First-principles data

A neutral sulfur monovacancy (next to 3 Be and 1 Mg) in Be1 Mg1 S4 Zn2 (space group R3m) (32-atom simulation cell, with respect to the elemental phases) was studied in PBEsol+D3 (remark: doubtful: it includes the strain energy of another functional's geometry), where its defect formation energy equals 5.25 eV.
Within DFT-LDA, an ultrathin sheet of zirconium(IV) telluride (space group P-3m1) (3-layer slab) is found to have a work function of 5.12 eV.
Within PW91, Ga6 Mn2 Zr3 (space group Pmmn) is found to have a density of states within about 0.4 eV of the Fermi level of 0.525 states/eV per atom, a spin polarisation near the Fermi level of 0.58 % and a largest spin moment on one atom of 2.085 μB.
A sheet of HfZrSn2N4Cl4 was studied in LAK, where its calculated band gap equals 2.11 eV.
Within PET-OMat-S (machine-learned potential), an ultrathin sheet of S6 Ta2 W1 (space group Cm) (layer count 1) (remark: doubtful: it includes the strain energy of another functional's geometry) is found to have an energy of formation of -0.98 eV per atom.
A fluorine dopant on an oxygen site in C1 O1 Y2 (space group R-3m) (1 of 7 replaced) was studied in DFT-LDA (remark: doubtful: the average over energy may be far from the value at the Fermi level itself, and can even change the other way), where its density of states within about 0.4 eV of the Fermi level equals 0.112 states/eV per atom.
Within DFT (PBEsol), the (001) surface of CaBi2 (space group Cmcm) (9.1 Å film) (remark: doubtful) is found to have a density of states within about 0.2 eV of the Fermi level of 0.459 states/eV per atom.
Within rev-vdW-DF2, an ultrathin sheet of orthorhombic stannous selenide (space group Pnma) (3-layer slab) is found to have an ionization potential of 4.56 eV. In the lab, SnSe (orthorhombic (GeS-type, Pnma)) shows an ionisation energy of 4.92 eV ((100) face, XPS secondary cut-off).
Within SevenNet-0 (machine-learned potential), Ag3InBi2O6 (space group C2/m) is found to have a volume of 17.7 Å³ per atom.
A neutral aluminum monovacancy (next to 9 Al and 5 Ru) in Al3 Ru2 (space group I4/mmm) (45-atom supercell) was studied in r2SCAN meta-GGA, where its mean outward shift of the defect site's first shell of neighbours equals -0.039 Å and its largest shift of a host atom equals 0.240 Å.
Within PBE+D3(BJ), Re1 S6 Se2 W3 (space group Cm) (remark: doubtful) is found to have a density of states within about 0.4 eV of the Fermi level of 0.294 states/eV per atom.
Within HSE06@PBE, the (100) Mg1 Te3 Zn2 surface (space group Imm2) (t_film = 10.9 Å) is found to have an ionization potential of 5.84 eV.